Within r2SCAN meta-GGA, Ba₂Hf₃O₈ (C2/m) is found to have a bulk modulus (K) of 109 GPa.

Within r2SCAN meta-GGA, AgCuO2 (P21/c) is found to have a bulk modulus (K) of 95.9 GPa. Experimentally, AgCuO2 (C2/m) has a bulk modulus of 118.2 GPa (high-pressure X-ray powder diffraction to 36 GPa).

Ni₄In₂N (I4/mmm) was studied in r2SCAN meta-GGA, where its bulk modulus (K) equals 137 GPa.

Y6In2O (Fm-3m) was studied in r2SCAN meta-GGA, where its bulk modulus (K) equals 64.7 GPa.

Within r2SCAN meta-GGA, Sr19Ca (P4/mmm) is found to have a bulk modulus (K) of 12.4 GPa.

Within r2SCAN meta-GGA, Sc₂CuIn₃ (Pmm2) is found to have a bulk modulus (K) of 76.3 GPa.

Y₃Sc₃NiTe₂ (P6̄2m) was studied in r2SCAN meta-GGA, where its bulk modulus (K) equals 68.3 GPa.

orthorhombic iron tetraboride was studied in r2SCAN meta-GGA, where its bulk modulus (K) equals 275 GPa. Experiment gives FeB4 (Pnnm) a bulk modulus of 252 GPa (orthorhombic Pnnm, 300 K, single crystal X-ray diffraction in diamond anvil cell).